* Ge4SeSn3Te6 (Cm, No. 8), neutral Se_{Te} center (site 6 of 6), 42-atom cell: HSE06 hybrid DFT calculated max. energy gap near E_F 0.320 eV, calculated energy separation between the highest filled and lowest empty states 0.320 eV
* Bi2O4Sr (C2/m, No. 12), Y_{Bi} center (site 1 of 2), 25% Y: HSE06 hybrid DFT calculated max. energy gap near E_F 3.471 eV, calculated energy separation between the highest filled and lowest empty states 3.471 eV
* Pt2SSe3, sheet: r2SCAN meta-GGA calculated max. energy gap near E_F 1.585 eV, calculated energy separation between the highest filled and lowest empty states 1.585 eV
* Ac2ClNO (P3m1, No. 156), neutral v_{N} center, 30-atom cell: DFT (PBEsol) calculated max. energy gap near E_F 0.646 eV, calculated energy separation between the highest filled and lowest empty states 0.000 eV
* O3S (P2_1/c, No. 14), Nb_{S} center, 1 in 8: DFT (PBEsol) calculated max. energy gap near E_F 3.692 eV, calculated energy separation between the highest filled and lowest empty states 0.726 eV
* Li2O (Fm-3m), Cd substituting for Li, 2.5% Cd: HSE06 hybrid DFT calculated max. energy gap near E_F 4.081 eV, calculated energy separation between the highest filled and lowest empty states 1.131 eV, total spin magnetic moment of the cell 1 μ_B, maximum site-projected spin moment 0.126 μ_B; vs expt.: undoped Li2O (Fm-3m): band gap 8.0 eV
* hexagonal GaO3Y (P6_3cm, No. 185), Fe_{Ga} center, 1 in 6: N12-SX (remark: doubtful) calculated max. energy gap near E_F 2.685 eV
* NiS2, sheet: DFT-LDA calculated max. energy gap near E_F 0.794 eV, calculated energy separation between the highest filled and lowest empty states 0.794 eV
* CuF6NaSr (P312, No. 149), neutral Na_{i} center, 27-atom cell: r2SCAN+D4 calculated max. energy gap near E_F 4.433 eV, calculated energy separation between the highest filled and lowest empty states 0.000 eV
* CsRbSe4Y2 (P-6m2, No. 187), neutral v_{Y} center, 32-atom cell: DD-PBE0 (remark: doubtful: the run may have ended in a false, metastable or unconverged electronic or spin state) calculated max. energy gap near E_F 2.038 eV, total spin magnetic moment of the cell 0.500 μ_B, maximum site-projected spin moment 0.234 μ_B
* Ge2Si3Sn2 (P1, No. 1), Sb_{Si} center (site 5 of 6), 1 in 12: r2SCAN meta-GGA calculated max. energy gap near E_F 0.267 eV, calculated energy separation between the highest filled and lowest empty states 0.000 eV
* C5Si3Ti2 (Imm2, No. 44): DFT-LDA calculated max. energy gap near E_F 0.928 eV, calculated energy separation between the highest filled and lowest empty states 0.928 eV